Task: estimate the GGA-PBE result for PtCdH₆ (No. 148).
Answer: ΔHf 0.01 eV/atom

Task: estimate the GGA-PBE result for VInO₃ (No. 155).
Answer: lattice parameter a 5.364 Å, unit-cell edge length c 14.07 Å, density 6.075 g/cm³ and avg. NN distance rNN 2.054 Å

Q: What does PBE+U give for Eu2Fe17C3 (R-3m)?
A: The largest local spin magnetic moment μ_spin is 6.690 μ_B.

Q: What does PET-MAD-S 1.6 (machine-learned potential) give for Ba2TiMoO6 (P4/mmm)?
A: The Hill shear modulus is 104.1 GPa, the E_Hill is 259.2 GPa, the elastic stiffness constant C11 is 311.5 GPa, the elastic stiffness constant C12 is 103.1 GPa, the elastic stiffness constant C13 is 101.4 GPa and the elastic stiffness constant C33 is 289.8 GPa.

Q: What does GGA-PBEsol give for NaCl-type SnP (+3% uniaxial strain along [001])?
A: The DOS within ~0.2 eV of EF is 0.324 states/eV per atom, the mean magnitude of the group velocity on the Fermi surface is 13.63 10⁵ m/s, the elastic strain energy is 8.297 meV/atom and the applied uniaxial stress (σ > 0 for tension) is 4.265 GPa.

Q: What does GGA-PBEsol give for L10 PtPd (P4/mmm) (-1.5% biaxial strain in the (001) plane)?
A: The DOS within ~0.2 eV of EF is 1.820 states/eV per atom, the elastic strain energy is 5.168 meV/atom and the mean in-plane stress σ∥ (positive = tensile) is -3.705 GPa.

Q: What does LDA give for Al₃ScO₆ (No. 148) (remark: doubtful: it includes the strain energy of another functional's geometry)?
A: The ΔHf is -3.47 eV/atom.

Task: estimate the MACE-MPA-0 (machine-learned potential) result for ZrSnSe4 (Imma).
Answer: Hill shear modulus 14.20 GPa, E_Hill 35.91 GPa, Poisson's ratio (Hill) 0.264, longitudinal sound velocity vl (polycrystalline) 2.932 km/s, transverse elastic wave velocity in the polycrystal 1.659 km/s and Debye temperature derived from elastic moduli 180.5 K

Task: estimate the HSE06@PBE result for NaP₂BiSe₆ (No. 4) (+1% biaxial strain in the (001) plane).
Answer: theoretical Eg (direct) 2.595 eV

Q: What does GGA-PBEsol give for SnNiCu₂ (No. 38) (+1.5% uniaxial strain along [100])?
A: The theoretical bandgap energy is 0.00 eV.

Task: estimate the GGA-PBEsol result for γ-AlLiO₂.
Answer: theoretical Eg (direct) 4.628 eV

Task: estimate the PET-OMAD-S (machine-learned potential) result for NiRu₂Ge₂Si (No. 156) (at 12 GPa).
Answer: cell volume per atom 12.2 Å3/atom

Q: What does GGA-PBE give for FeNbN₂ (No. 115) (remark: doubtful)?
A: The cell volume per atom is 11.4 Å3/atom.

Experimentally, unstrained SiSe2 (Ibam) has a volume of 28.25 Å³/atom (diffraction).
Q: What does PET-OMAD-S+D3(BJ) (machine-learned potential) give for SiSe₂ (No. 72) (-3.6% uniaxial strain along [001])?
A: The cell volume per atom is 24.0 Å3/atom.

Experiment gives CdS (P63mc) an electron mass of 0.21 m_e (hexagonal).
Task: estimate the GGA-PBEsol result for hexagonal CdS.
Answer: average electron effective mass 0.11 m_0

Task: estimate the vdW-DF-cx result for SnHfO₄ (No. 115) (remark: doubtful: it includes the strain energy of another functional's geometry).
Answer: ΔHf -2.64 eV/atom